As measured, unstrained ZnS (zincblende, F-43m) has an electron mass of 0.34 m_e (average mass at zone centre). zinc-blende ZnS in F-43m (+3% biaxial strain in the (001) plane) was studied in PBEsol, where its electron effective mass equals 0.16 mₑ. K4ZnAs2 in No. 166 ((0001) plane strained biaxially by +2%) was studied in PBEsol, where its energy difference ΔE with respect to the unstrained lattice equals 2.945 meV per atom and its avg. in-plane stress (+ = tension) equals 0.681 GPa. Cu$_2$O in #224 (uniaxially strained by +1.5% along [001]) was studied in rigid-ion Morse (force field), where its min. optical phonon freq. at Γ (imag. as negative) equals -36.90 cm^-1. Measurements on ZrH2 (I4/mmm) find a volume of 9.25 Å³/atom (diffraction). tetragonal ZrH$_2$ was studied in PET-OMAD-S (machine-learned potential), where its volume equals 8.9 Å^3/atom. Within PBEsol, Pd$_2$V in #71 is found to have a S-wave velocity of the polycrystalline material of 2.951 km/s and a θ$_D$ from the mean sound velocity of 409.7 K. Within LDA, ordered K$_{0.25}$Na$_{0.75}$I in #221 is found to have an electron effective mass of 0.27 mₑ. Within PBEsol, half-Heusler PdScSb (at 6 GPa) is found to have a volume of 19.8 Å^3/atom. Within PET-OMAD-S (machine-learned potential), ordered In$_{0.5}$Al$_{0.5}$N in #166 is found to have a bulk modulus B of 200 GPa. Within PBEsol, AlBaGeH in #156 is found to have an enthalpy of formation of -0.58 eV per atom. Within PET-OMAD-S (machine-learned potential), Pt3Ga in I4/mcm is found to have a C$_{44}$ of 83.82 GPa, a VRH Poisson's ratio of 0.368, a longitudinal sound speed in the polycrystalline material of 4.079 km/s, a S-wave velocity of the polycrystalline material of 1.866 km/s and a θ$_D$ from the mean sound velocity of 255.4 K. MgCNi3 in Pm-3m (+2% biaxial strain in the (001) plane, other dimensions held) was studied in PET-MAD-S 1.6 (machine-learned potential), where its energy difference ΔE with respect to the unstrained lattice equals 9.944 meV per atom and its avg. in-plane stress (+ = tension) equals 6.987 GPa. When unstrained BAs (zincblende, F-43m) is measured, the band gap is 1.83 eV (single crystal, UV-Vis transmission). Within PBE, cubic BAs (+2.4% biaxial strain parallel to (111), zero out-of-plane strain) is found to have a theoretical electronic band gap of 1.21 eV. Experimentally, GaP (zincblende, F-43m) has a bulk modulus of 87.4 GPa (EXAFS). Within PET-OMAD-S (machine-learned potential), hexagonal GaP is found to have a bulk modulus B of 77 GPa. CuAu-ordered GaAlN2 in P-4m2 was studied in PET-OMAD-S (machine-learned potential), where its bulk modulus B equals 188 GPa. Experimentally, TiN (Fm-3m) at ambient pressure has a shear modulus of 173 GPa (Brillouin scattering) and a Young's modulus of 450 GPa (298 K). Experimentally, TiN (cubic, Fm-3m) at ambient pressure has a C11 of 625 GPa and a C12 of 165 GPa. TiN (at 7.5 GPa) was studied in PBEsol, where its mean density of states in a window of roughly ±0.2 eV centred on E$_F$ equals 0.390 states/eV per atom, its average electron speed at the Fermi level equals 7.504 10⁵ m/s, its Hill shear modulus equals 218.0 GPa, its Young's modulus (Voigt–Reuss–Hill average) equals 536.9 GPa, its C$_{11}$ equals 724.5 GPa and its C$_{12}$ equals 138.1 GPa. In experiments on Ni3Sn2S2 (R-3m) at ambient pressure, the volume is 16.25 Å³/atom (diffraction). Within PBE, shandite-type Ni3Sn2S2 in R-3m (at 5 GPa) is found to have a volume of 15.7 Å^3/atom.